Na2CaP2O7 (P-1): calculated and measured properties

### Volume
| source | value | notes |
|---|---|---|
| measured | 12.85 Å³/atom | 293 K, diffraction |
| r²SCAN | 13.13 Å³/atom | calculated |